Simulation summary

Crystal & Space group & Case & Theory & Result & measured \\
\hline
anatase titanium(IV) oxide & I4₁/amd, tetragonal & -3% biaxial strain in the (001) plane & GW (G₀W₀@PBE) & calculated minimum direct energy gap 4.268 eV & unstrained TiO2 (anatase, I41/amd): smallest direct gap = 3.5 eV \\
alpha-cristobalite GeO2 & P41212 & - & DD-RSH-CAM & calculated minimum direct energy gap 7.845 eV & GeO2 (rutile, P42/mnm): band gap = 4.6 eV \\
SrBaO₄ & C2/m, monoclinic & - & HSE06 & calculated minimum direct energy gap 4.075 eV & - \\
TiSn₃S₇Se & R3m, rhombohedral & - & B1WC & calculated minimum direct energy gap 1.425 eV & - \\
Ga₄AlBAs₆ & P3m1, trigonal & - & r2SCAN0 & calculated minimum direct energy gap 1.620 eV & - \\
KRb₅Au₂Br₄ & C2/m, monoclinic & - & DD-PBE0+SOC & calculated minimum direct energy gap 5.017 eV & - \\
NaAlTe₂ & I4̄2d, tetragonal & - & HSE06 & calculated minimum direct energy gap 3.110 eV; hole effective mass mh* harmonically averaged over directions 0.493 mₑ & - \\
Au₃TaS₃Te & R3m, rhombohedral & - & HSE06 & calculated minimum direct energy gap 2.244 eV; hole effective mass mh* harmonically averaged over directions 0.471 mₑ & - \\
AlB₄N₅ & I4̄, tetragonal & - & PBEsol & calculated minimum direct energy gap 4.549 eV & - \\
PdSeBr & C2/m, monoclinic & - & TPSSh & calculated minimum direct energy gap 1.719 eV & - \\
Tl2NbO3F & I4mm & -0.5% uniaxial strain along [100] & M06-2X & calculated minimum direct energy gap 6.407 eV & - \\
cubic potassium metaniobate & - & at 16 GPa & HSE06 & calculated minimum direct energy gap 3.725 eV & - \\
magnesium metaniobate (MgNb₂O₆) & P3̄1m, trigonal & on the lattice of MgV2O6 & HSE06 & calculated minimum direct energy gap 4.818 eV & unstrained MgNb2O6 (Pbcn): optical gap = 4.2 eV (single crystal, 15 K, optical absorption edge) \\
LaFI₂ & P6₃/mmc, hexagonal & - & DD-PBE0 & calculated minimum direct energy gap 4.289 eV & - \\
SrHOCl & C2/m & - & DD-r2SCANH & calculated minimum direct energy gap 8.333 eV & - \\
Na₂AgTl₃S₆ & C2/m, monoclinic & +2.25% biaxial strain in the (001) plane, other dimensions held & HSE06 & calculated minimum direct energy gap 1.123 eV; elastic strain energy 8.054 meV atom⁻¹; average of the two in-plane principal stresses (tension taken as positive) 2.512 GPa & - \\